Within PBEsol, TaNbSn (I4mm) is found to have a volume of 19 A^3/atom.
A (10-10) slab of RuRh (P-3m1) (slab thickness = 9.3 Å) was studied in r2SCAN+SOC, where its work function Φ equals 4.9 eV.
Within HSEsol, a (001) slab of SnGe2 (Imma) (H-terminated 12.0 Å slab) is found to have a calculated band gap of 0.7 eV.
Within vdW-DF2, Zr_Sc in LaScZn4 (F-43m) (1 out of 4) is found to have a D(E) averaged from about 0.4 eV below to about 0.4 eV above EF of 0.722 states/eV per atom.
P_O (4-fold site) in perovskite ZnGeO3 (Pnma) (1 out of 24) was studied in PBEsol+SOC, where its total spin moment per cell equals 0.999 μ_B, its maximum atom-resolved spin moment equals 0.272 μ_B and its maximum absolute m_orb over all atomic sites equals 0.001 μ_B.
A (110) slab of CaRu2Ga3 (Cmcm) (slab thickness = 6.0 Å) was studied in HSE06, where its calculated band gap equals 0.0 eV.
Within r2SCAN, the (110) surface of Ti4Ru5Sn (P4/mmm) (8.7 Å film) is found to have a work function Φ of 4.5 eV.
A (010) surface slab of HfCo6Zn5 (t_film ≈ 12 Å, surface ∥ parent {110}_cubic, outermost Zn → In) was studied in N12 (remark: doubtful), where its net magnetic moment μ equals 0.0 μ_B/atom.
Within PBEsol, a (100) slab of ScPd5Ag2 (I4/mmm) (slab thickness = 8.0 Å) is found to have a work function Φ of 4.6 eV.
Ga_Cd (next to 4 S) in CdZn3S3Se (P3m1) (1 out of 8) was studied in HSE06 (remark: doubtful), where its total spin moment per cell equals 0.500 μ_B and its maximum atom-resolved spin moment equals 0.178 μ_B.
LuIrSn (P-62m) was studied in PET-OMAD-S (machine-learned potential), where its volume equals 20 A^3/atom.
Within HSE06, a (100) slab of KNaMoO2F4 (P4/nmm) (slab thickness = 6.0 Å) is found to have a mean nearest-neighbour distance of 1.980 Å, a distance between the top and bottom atomic planes of the slab of 6.357 Å and a smallest interatomic separation of 1.740 Å.
Within optB88-vdW, a (100) slab of YRh2Zn4 (P4_2/mnm) (slab thickness = 3.7 Å) is found to have a work function Φ of 4.3 eV.
A 2D sheet of AgSb2Te4 (R-3m) (2 ML) was studied in optB88-vdW, where its cleaving energy equals 0.4 J m⁻².
Within PBEsol, a (11-20) slab of MgCd3Se3Te (P3m1) (slab thickness = 10.9 Å) is found to have a calculated minimum direct band gap of 1.391 eV.
TaPd6Zn (P4/mmm) was studied in PBEsol, where its D(E) averaged from about 0.4 eV below to about 0.4 eV above EF equals 0.488 states/eV per atom.
Within PBEsol, neutral V_Bi in Sc3Hf3MnBi2 (P-62m) (27 atoms/cell) is found to have an avg. 1NN radial relaxation around the defect (+ outward, − inward) of -0.024 Å and a largest displacement of a host atom of 0.075 Å.
Within HSE06, neutral Mn_Au (site 6 of 7) in MnAu14Ge (Amm2) (32-atom cell, chemical potentials of the pure elements) (remark: doubtful: it includes the strain energy of another functional's geometry) is found to have a defect formation energy of -1.1 eV.
A neutral C vacancy in Zr3C2Sn (P63/mmc) (36-atom cell) was studied in PBEsol, where its D(E) averaged from about 0.4 eV below to about 0.4 eV above EF equals 0.360 states/eV per atom.
Within mBEEF, Sn_Bi in Ba2BiNbO6 (C2/m) (1 out of 4) is found to have a calculated largest energy gap near the Fermi level of 1.146 eV and a calculated highest occupied to lowest unoccupied eigenvalue gap of 0.000 eV. Experiment gives Ba2BiNbO6 (double perovskite, R-3) a band gap of 2.8 eV (film, 300 K, UV-vis-NIR absorption).
The (100) surface of SrO2 (Immm) (14.7 Å film) was studied in HSE06, where its γ_surf equals 0.8 J m⁻².
Within r2SCAN, LaScCu3Ni (P3m1) is found to have an enthalpy of formation of -0.2 eV/atom.
A (0001) film of FeCo4 (about 8 Å thick ({111} on the underlying cubic axes)) was studied in PBEsol, where its D(E) averaged from about 0.2 eV below to about 0.2 eV above EF equals 1.085 states/eV per atom, its spin polarization P close to the Fermi level equals -70.47 % and its maximum atom-resolved spin moment equals 2.617 μ_B.
A (100) slab of Ta7Mo (I4/mmm) (slab thickness = 6.9 Å) was studied in PBEsol, where its work function Φ equals 4.9 eV.
Within r2SCAN, Cu2Ge (P4/nmm) is found to have an enthalpy of formation of 0.1 eV/atom.
ThCr2Si2-type SrCo2Si2 was studied in PBEsol, where its D(E) averaged from about 0.2 eV below to about 0.2 eV above EF equals 0.445 states/eV per atom.
Within r2SCAN, a (110) slab of Sc2FeIn (P4/mmm) (slab thickness = 6.7 Å) is found to have a mean nearest-neighbour distance of 2.781 Å, a distance between the top and bottom atomic planes of the slab of 4.946 Å and a smallest interatomic separation of 2.561 Å.
Within rVV10, a 2D sheet of BiSF (Pnma) (2 ML) is found to have an ionization energy of 6.2 eV.
Within HSE06, a (110) slab of ZrPbO4 (I4_1md) (slab thickness = 4.9 Å) is found to have a γ_surf of 1.0 J m⁻².
Within PBEsol, VMnRuCo (F-43m) is found to have a D(E) averaged from about 0.2 eV below to about 0.2 eV above EF of 0.660 states/eV per atom, a mean magnitude of the group velocity on the Fermi surface of 2.682 10⁵ m/s, a spin polarization P close to the Fermi level of 46.32 %, a G_Hill of 90.95 GPa, a VRH Young's modulus of 241.2 GPa and a C11 of 311.1 GPa.
Within r2SCAN, neutral V_Hf (site 2 of 2) in YSc2Hf3N6 (C2/m) (36 atoms/cell) is found to have an avg. 1NN radial relaxation around the defect (+ outward, − inward) of 0.157 Å and a largest displacement of a host atom of 0.180 Å.
Within DD-r2SCANH, durangite (NaAlAsO4F) is found to have a calculated largest energy gap near the Fermi level of 8.167 eV and a calculated highest occupied to lowest unoccupied eigenvalue gap of 8.167 eV.